Au6Cu5V (space group Immm, No. 71)
functional: DFT (r2SCAN)
total magnetic moment per atom: 0.00 μB per atom

ZrAl3-type TlPd3
functional: DFT (r2SCAN)
400–700 nm absorption cross section per volume of a sphere in water in the small-particle limit: 19 μm²/μm³
700–1350 nm absorption cross section per volume of a sphere in water in the small-particle limit: 3.2 μm²/μm³

AgSr2F6 (space group Cmce, No. 64)
functional: r2SCAN shifted to the HSE06 gap
direct absorption onset at α = 1 μm⁻¹: 4.46 eV
calculated E_onset − Eg: 1.31 eV
direct absorption onset at α = 10 μm⁻¹: 5.14 eV
optical absorption coefficient for vertical transitions at a wavelength of 589 nm: 0.00 per μm
theoretical maximum power conversion efficiency of a 0.5 μm thick solar cell from direct absorption: 0.0 %

NiSrF6 (space group R-3m, No. 166)
functional: r2SCAN+U
me* (DOS): 16 m_0
300 K effective density of conduction-band states NC: 1.6e+21 cm⁻³
energy separation to the next conduction band: 0.00 eV
effective mass of a hole (m*h): 3.3 m_0
DOS effective mass m*_DOS (holes): 3.8 m_0
VB effective density of states at 300 K: 1.8e+20 cm⁻³

cubic Mn7NaO12
functional: r2SCAN+U
elastic stiffness C11: 298 GPa
elastic stiffness C12: 153 GPa
elastic stiffness C44: 92.7 GPa

Sn2Pt2Rh4B (space group I4/mmm, No. 139)
functional: DFT (r2SCAN)
hyperbolic bandwidth: 0.00 eV
mean imaginary dielectric constant ε₂ due to interband transitions at wavelengths of 800 to 2500 nm: 32

PuPa2S6 (space group C2/m, No. 12)
functional: r2SCAN+rVV10
DOS at the Fermi level: 0.68 per eV per atom

Au2CaSiTe4 (space group I222, No. 23)
functional: r2SCAN with spin–orbit coupling
SOC-corrected r2SCAN band gap: 0.71 eV

Gd5Po2O10Cl3 (space group C2/m)
functional: DFT (r2SCAN)
remark: One compound that might be among its lowest competing phases, Po6Cl7 (structure by analogy, space group Pnnm, with 104 atoms in its primitive cell), went uncalculated, so the energy above the hull may be too low
energy above the convex hull: 0.0 meV atom⁻¹

InPd2La (space group P63/mmc, No. 194)
functional: DFT (r2SCAN)
volume: 22.1 Å³ per atom
experiment: volume = 21.84 Å³/atom (293 K, diffraction)

Al9Cu2Sr (space group I41/amd, No. 141)
functional: DFT (r2SCAN)
plasma energy: 4.42 eV
Fermi velocity vF (rms): 5.85 ×10⁵ m/s
ρλ: 16.3 ×10⁻¹⁶ Ω m²
smallest principal plasma frequency: 3.75 eV
maximum Drude plasma frequency: 5.53 eV
product of resistivity and electron mean free path along the most favourable axis: 11.0 ×10⁻¹⁶ Ω m²

Co4TaTi3 (space group R-3m, No. 166)
functional: DFT (r2SCAN)
color coordinate L*: 75
a* coordinate in CIELAB color space: 1
color parameter b*: -3
chroma (C*ab): 4

Cu2RhMn (space group P4/mmm, No. 123)
functional: DFT (r2SCAN)
Bader volume averaged over Mn sites: 10.6 Å3
Bader volume averaged over Rh sites: 16.7 Å3
Bader volume averaged over Cu sites: 11.9 Å3

RhFe3Ta2 (space group P63/mmc, No. 194)
functional: DFT (r2SCAN)
unscreened Drude plasma energy: 2.41 eV
lowest bare plasma energy over all polarisations: 1.95 eV
lowest-energy plasmon: 9.42 eV
−Re(ε)/Im(ε) at a wavelength of 633 nm: 0.09
solar-weighted absorptance of an optically thick sample: 36 %
fraction of daylight transmitted by a 10-nm-thick film: 16 %

CeSrRbCl6 (space group P-31c, No. 163)
functional: r2SCAN+U
Ce local moment: 0.99 μ_B

Bi2GdO4Br (space group P4/mmm, No. 123)
functional: DFT (r2SCAN)
5d-projected electron count per Gd site in the occupied bands: 1.1
centre of gravity of the occupied Gd 5d states with respect to the top of the valence band: -2.94 eV
4f-projected electron count per Gd site in the occupied bands: 7.1
centre of gravity of the occupied Gd 4f states with respect to the top of the valence band: -2.42 eV
6s-projected electron count per Bi site in the occupied bands: 1.7
centre of gravity of the occupied Bi 6s states with respect to the top of the valence band: -8.34 eV